Simulation summary

Formula	Symmetry	Case	Functional	Remark	Result	measured
IrNi2Au	Pmmm	at 4.5 GPa	PW91	-	density of states within about 0.2 eV of the Fermi level 1.472 states/eV per atom; mean Fermi velocity 2.052 10⁵ m/s; spin polarisation near the Fermi level 1.21 %; largest spin moment on one atom 0.247 μB	-
MoHfS4	P-6m2	-	DFT-r2SCAN	doubtful: it includes the strain energy of another functional's geometry	formation energy -1.21 eV/atom	-
ZrCo6Ge4Si2	P-6m2	-	DFT-r2SCAN	-	computed band gap 0.00 eV	-
YMn2GeC	Cmcm	ferromagnetic configuration	DFT-PBEsol	-	volume 13.7 Å³/atom	-
aluminum arsenide	-	biaxial ε∥ = -0.5%, (001) plane	DFT-PBEsol	doubtful	mean electron effective mass 0.31 m_e	unstrained AlAs (F-43m): electron mass 0.35 m_e (density-of-states, approximate)
RuCoNiSi6	Imm2	-	DFT-PBEsol	-	density of states within about 0.2 eV of the Fermi level 0.356 states/eV per atom	-
Mn6PbGaC2	P4/mmm	-	DFT-PBE	-	net magnetic moment 0.89 μB/atom	-
TaNbO5	I4mm	-	DFT (LDA)	-	formation energy -2.95 eV/atom	-
BaS	Pm-3m	-	DFT-HSE06	-	computed band gap 2.34 eV	BaS (rock salt, Fm-3m): band gap 3.8 eV (indirect)
NiAg	P-6m2	-	DFT (LDA)	without LO-TO splitting	highest zone-center phonon frequency 255 cm-1	-
Bi3InS3Se3	R3m	biaxial ε∥ = +2%, (001) plane	PET-MAD-S 1.6+D3(BJ) (machine-learned potential)	-	energy relative to the unstrained cell 5.779 meV/atom; mean in-plane stress, positive in tension 1.717 GPa	-
Cd6S3Se2Te	P2/m	-	DFT-PBEsol	-	mean distance from the Cd site to its 6 nearest neighbours 2.822 Å	-
FeCoB2	P21/m	+1.5% strain applied along the [001] axis	DFT-PBEsol	-	lattice constant a 3.917 Å; lattice constant b 2.986 Å; lattice constant c 5.284 Å; density 7.331 g/cm³; mean distance to the nearest neighbour 1.951 Å; shortest distance from Co to its first shell of neighbours 2.100 Å	-
FePtPdNi	Pmmm	biaxial ε∥ = -3%, (010) plane	DFT-PBEsol	-	net magnetic moment 1.14 μB/atom	-
IrCo	R-3m	-0.8% uniaxial strain along [11-20]	DFT-PBE	not the ground state	density of states within about 0.2 eV of the Fermi level 1.423 states/eV per atom; mean Fermi velocity 3.826 10⁵ m/s; spin polarisation near the Fermi level -11.43 %; largest spin moment on one atom 1.512 μB; energy relative to the unstrained cell 1.171 meV/atom; uniaxial stress, positive in tension -3.562 GPa	-
Nb3Mo3PtAl	R3	-	revPBE	-	density of states within about 0.2 eV of the Fermi level 1.248 states/eV per atom	-
delafossite ScCuO2	R-3m	at 4.5 GPa	DFT (LDA)	-	mean electron effective mass 0.62 m_e	-
Cd3F2Br2Cl2	Fmmm	+2% uniaxial strain along [010]	DFT-r2SCAN	-	mean electronic relative permittivity 2.846	-
Ba2HfPbO6	P4/mmm	-	SevenNet-l3i5 (machine-learned potential)	-	lowest optical phonon at the zone centre (negative if imaginary) 69.83 cm⁻¹	-
Ca2HfZrS6	R3	at p = 2 GPa	mBJ	-	computed band gap 2.29 eV	-
GeSi5C5Sn	Pm	biaxial ε∥ = +2%, (001) plane	PBE+D3(BJ)	-	volume 12.8 Å³/atom	-
InNaSe	P4/mmm	-	SevenNet-0 (machine-learned potential)	-	formation energy -0.47 eV/atom	-
La2ScCr	Pmm2	-	DFT (LDA)	-	formation energy 0.58 eV/atom	-
BN	P-6m2	started as WC type	PET-OMat-S (machine-learned potential)	doubtful: it includes the strain energy of another functional's geometry	energy relative to the P-6m2 structure 2581 meV/atom	-
PtAg2H2	Immm	+0.75% strain applied along the [010] axis	DFT-PBEsol	-	volume 11.4 Å³/atom	-
strontium titanate	P4mm	-	SCAN	-	volume 12.0 Å³/atom	SrTiO3 (Pm-3m): volume 11.85 Å³/atom (diffraction)
In3GaS4	P3m1	-	PBE+D3(BJ)	-	formation energy -0.62 eV/atom	-
MnVS3	C2	keeping the MnPS3 lattice	rev-vdW-DF2	-	mean distance to the nearest neighbour 2.251 Å; mean distance from the V site to its 4 nearest neighbours 2.219 Å	-
Sr2ZrTiO6	Fm-3m	-	DFT-HSE06	-	computed band gap 3.96 eV	-
SiGe3C4	P-43m	-	SevenNet-0 (machine-learned potential)	-	volume 11.8 Å³/atom	-
ZrSi2O6	C222	biaxial ε∥ = -2.4%, (001) plane	DFT-PBEsol	-	longest distance from O to its first shell of neighbours 1.622 Å; strain normal to the (001) plane 3.042 %	-
BiSbSe2Te	-	atomically thin sheet, under an in-plane biaxial strain of -1%	DFT-r2SCAN	-	computed smallest direct gap 1.368 eV	-